* Sc3NO3 (space group P21/m, No. 11): HSE06 hybrid DFT calculated band gap 2.45 eV
* PbSnCs2Br6 (space group P4/m, No. 83): r2SCAN meta-GGA calculated band gap 1.43 eV
* germanium diselenide (space group C2/m, No. 12), phosphorus atom occupying a selenium lattice site, 1 in 24: DD-r2SCANH calculated widest band gap in the vicinity of the Fermi level 2.122 eV, calculated electronic gap between occupied and empty levels 2.122 eV, total magnetic moment per cell 1 Bohr magnetons, maximum local spin moment 0.376 Bohr magnetons [experiment: undoped GeSe2 (amorphous): optical gap 2.18 eV (298 K, Tauc gap)]
* Zr2YCa3N6(010) surface (space group C2/m, No. 12), 15.1 Å film: r2SCAN meta-GGA γ_surf 2.03 J/m2
* delafossite PdCoO2 (space group R-3m), Pt substituting for Pd, 25% Pt: rMGGAC density of states within about 0.4 eV of the Fermi energy 0.154 states/eV per atom
* NiCs2BrCl5 (space group I4mm, No. 107), iodine atom occupying a chlorine lattice site (site 1 of 2), 5% I: DFT (PBEsol) threshold energy for strong absorption (10 per micrometer) 1.060 eV, extinction coefficient at 589 nm 0.465, refractive index n (λ = 193 nm) 2.121, extinction coefficient at 193 nm 0.104
* lanthanum fluorosulfide (space group P-6m2, No. 187), oxygen atom occupying a fluorine lattice site, 1 in 18: MS1 calculated widest band gap in the vicinity of the Fermi level 2.155 eV, calculated electronic gap between occupied and empty levels 0.000 eV [experiment: undoped LaSF (P4/nmm): band gap 2.71 eV (powder, diffuse reflectance)]
* Y6GeTe3Se2(010) surface (space group C2/m, No. 12), 18.6 Å film: WC work function Φ 2.57 eV